Crystal & Symmetry & Case & Method & Volume [Å³ per atom] & lab value \\
\hline
GaScO3 & #15 & - & MACE-MPA-0 (machine-learned potential) & 13.1 & - \\
indium (In) & #221 & - & PET-OMAD-S (machine-learned potential) & 27.4 & In (I4/mmm): volume = 26.02 Å³/atom (diffraction) \\
Li6SiTe & #47 & - & DFT (PBEsol) & 24.6 & - \\
Cd2SeTe & #156 & - & DFT (PBEsol) & 30.9 & - \\
CuNi2Co & #12 & biaxial ε∥ = -2%, (001) plane & PET-OMat-S (machine-learned potential) & 10.8 & - \\
Sn2Ge2SSe3 & #166 & biaxial ε∥ = +0.8%, (0001) plane & DFT (PBEsol) & 23.3 & - \\
SiC4 & #160 & biaxial ε∥ = -1%, (0001) plane & DFT (PBE) & 7.5 & - \\
FeMnSb & #189 & - & DFT-LDA & 14.7 & - \\
WNbCAs & #51 & - & DFT (PBEsol) & 14.0 & - \\
Ge2SnTiO6 & #123 & - & SevenNet-0 (machine-learned potential) & 12.5 & - \\
Nb2AsP & Imm2 & - & PET-OMAD-S (machine-learned potential) & 16.4 & - \\
GaB4N5 & #160 & - & DFT (PBEsol) & 6.9 & - \\